DFT results

With GGA-PBEsol, we obtain for SbBN2 in P3m1 a formation enthalpy of 0.25 eV/atom. Calculations on CuInBr4 in P2/m with HSE03 yield a calculated minimum direct energy gap of 1.510 eV. With r2SCAN meta-GGA, we obtain for Ti2Pt2GeSi in Pmn2_1 (+0.5% uniaxial strain along [010]) a strain energy of 0.181 meV per atom and a uniaxial stress (tension positive) of 0.926 GPa. With GGA-PBE, we obtain for Ga2AlSb3 in Imm2 a bulk modulus B0 of 46 GPa. With GGA-PBE, we obtain for GeSi2N4 in R3m (+2.4% uniaxial strain along [1-100]) an a of 5.728 angstrom, a c-axis lattice parameter of 13.84 angstrom, a volumetric mass density of 4.754 g/cc, a mean nearest-neighbour distance of 1.870 angstrom, a shortest center-to-vertex distance in the N coordination polyhedron of 1.818 angstrom and a distance from N to its farthest first-shell neighbor of 2.016 angstrom. Calculations on CdAlS2Cl in P2/m (at 3 GPa) with r2SCAN+D3(BJ) yield a mh* (harmonic average over directions) of 0.876 m_e. Calculations on cotunnite-type SrH2 in Pnma with PW91 yield a V/N of 15.0 Å³/atom. Measurements on it find a volume of 14.93 Å³/atom (293 K, diffraction). Calculations on Co2TiWO8 in Amm2 with PET-OMat-S (machine-learned potential) (remark: not the ground state) yield a wavenumber of the lowest-lying optical phonon at the Brillouin zone centre (negative if imaginary) of 101.5 cm^-1. Calculations on ScGaB2N4 in Amm2 (+1% uniaxial strain along [010], other dimensions held) with GGA-PBEsol yield a strain energy of 0.985 meV per atom and a uniaxial stress (tension positive) of 3.913 GPa. With vdW-DF-C09, we obtain for Rb2PtF6 in P-3m1 a calculated minimum direct energy gap of 2.486 eV. With RPBE, we obtain for Ruddlesden-Popper Ba2SnO4 in I4/mmm (+3% biaxial strain in the (001) plane) (remark: without LO-TO splitting) a highest-frequency Γ mode without LO–TO splitting of 510 cm^-1. With GW (G0W0 from PBE), we obtain for B2 cesium iodide (at 2 GPa) a calculated bandgap energy of 5.76 eV. As measured, CsI (B2 (CsCl type), Pm-3m) has a band gap of 6.4 eV (at zero pressure).